Simulation summary

Crystal; Symmetry; System; Method; Remark; top zone-centre optical mode [cm-1]; lab value
Al3N2As; P3m1, #156; on the lattice of Al3N2P; r²SCAN; without LO-TO splitting; 791; -
Au2InSnSb2; R3m, #160; -; PBEsol; without LO-TO splitting; 125; -
BaAuAgGe2; I-4m2, #119; -; PET-OMat-S (machine-learned potential); without LO-TO splitting; 164; -
LiHfIrGe; F-43m; -; PBEsol; without LO-TO splitting; 398; -
SrTiSb; I4/mmm, #139; -; MACE-MPA-0 (machine-learned potential); without LO-TO splitting; 163; -
MgSnO2; I4mm, #107; +0.5% biaxial strain in the (100) plane; r2SCAN+D3(BJ); without LO-TO splitting; 592; -
K2VBr3F; Immm, #71; -; r²SCAN; "not the ground state; without LO-TO splitting"; 399; -
tribarium diantimonide (Ba3Sb2); P-3m1, #164; -; r²SCAN; without LO-TO splitting; 111; -
Ga2AlN2As; P3m1; on the lattice of Ga2AlN2P; r²SCAN; without LO-TO splitting; 669; -
ordered Hg0.25Mg0.75Se0.75Te0.25; P3m1, #156; -2.4% biaxial strain in the (11-20) plane; PBEsol; without LO-TO splitting; 285; -
La3Y3InGa2Ge3; C2, #5; -; PET-OMat-S (machine-learned potential); without LO-TO splitting; 183; -
ordered CaS0.5Se0.5; R-3m, #166; +1.5% biaxial strain in the (0001) plane; r²SCAN; without LO-TO splitting; 261; -
molybdenum disilicide (MoSi2); Cmcm, #63; -; HSE06; without LO-TO splitting; 374; MoSi2 (I4/mmm): highest zone-centre phonon 440 cm⁻¹ (Raman scattering)
ordered Ba0.25Ca0.75Te; P4/mmm, #123; -; PBEsol; without LO-TO splitting; 199; -
LuZr2N3; P-3m1, #164; -; PET-OMat-S (machine-learned potential); without LO-TO splitting; 529; -
Y2AlC; R-3m; -; PBEsol; without LO-TO splitting; 436; -
Ni5GeGa; P4/mmm, #123; -; PBEsol; without LO-TO splitting; 297; -
PdNiAuIn; Pmmm, #47; -2% biaxial strain in the (001) plane; HSE03; without LO-TO splitting; 206; -
CdY2ScN; P4/mmm, #123; -; PBEsol; without LO-TO splitting; 410; -
LiK2BiF6; R-3, #148; -; r²SCAN; without LO-TO splitting; 469; -
Lu4SnC2Bi; P-6m2, #187; on the lattice of Lu4SnC2Sb; PBEsol; without LO-TO splitting; 519; -
Li2CuGaF6; C2/m, #12; -; SevenNet-l3i5 (machine-learned potential); without LO-TO splitting; 516; -
K2HgSiSe4; I-42m; -2.4% uniaxial strain along [001]; r²SCAN; without LO-TO splitting; 398; -
Pt4NbV3; I4/mmm, #139; -; PET-MAD-S 1.6 (machine-learned potential); without LO-TO splitting; 283; -